First-principles data

## Ba2ReH7 (Cm)
r2SCAN results
lowest optical phonon at the zone centre (negative if imaginary): 33.69 cm⁻¹

## 1T-tin diselenide (P-3m1, #164)
HSE06+BSE results
median energy of the optical transitions: 4.091 eV

## Nb1 S1 Se1 (P3m1, #156)
r2SCAN+D3(BJ) results
density: 5.405 g/cm³
mean distance to the nearest neighbour: 2.524 Å
lattice constant a: 3.396 Å
lattice constant c: 25.10 Å
mean distance from the Nb site to its 6 nearest neighbours: 2.536 Å

## As3 Ga2 In2 N1 (R3m, #160)
PET-OMat-S (machine-learned potential) results
remark: doubtful: the cell is unstable against strain in DFT
elastic constant C11: 6.26 GPa
elastic constant C12: 115.3 GPa
elastic constant C13: 36.34 GPa
elastic constant C33: 125.2 GPa
elastic constant C44: 23.36 GPa

## H2 I1 La1 (R-3m, #166)
HSE06+D3(BJ) results
bulk modulus: 39 GPa

## Ca1 In5 Pd1 (P4/mmm, #123)
PET-OMat-S (machine-learned potential) results
lowest optical phonon at the zone centre (negative if imaginary): 54.95 cm⁻¹

## Hf2 S1 Sb1 (R3m, #160)
r2SCAN+rVV10 results
volume: 19.9 Å³ per atom

## Nb1 Ti1 V4 (F-43m, #216), at the lattice parameters of TiNbCr4
r2SCAN results
remark: without LO-TO splitting
top optical phonon: 404 cm⁻¹

## fct CoPt
HSEsol results
remark: doubtful: the cell isn't fully relaxed
density of states within about 0.2 eV of the Fermi level: 0.221 states/eV per atom
spin polarisation near the Fermi level: -26.96 %
largest spin moment on one atom: 2.459 μB
observed: ordered moment = 1.7 μB (for Co, on a powder)

## Au3 Li1 Y4 (P4/mmm, #123)
LDA results
volume: 22.2 Å³ per atom

## H4 Li2 Pd1 (I4/mmm, #139)
HSE06 results
energy of formation: -0.38 eV per atom

## Ga4 S3 Te1 (P3m1, #156), biaxially strained by -1.5% in the (0001) plane
HSE06+D3(BJ) results
volume: 22.1 Å³ per atom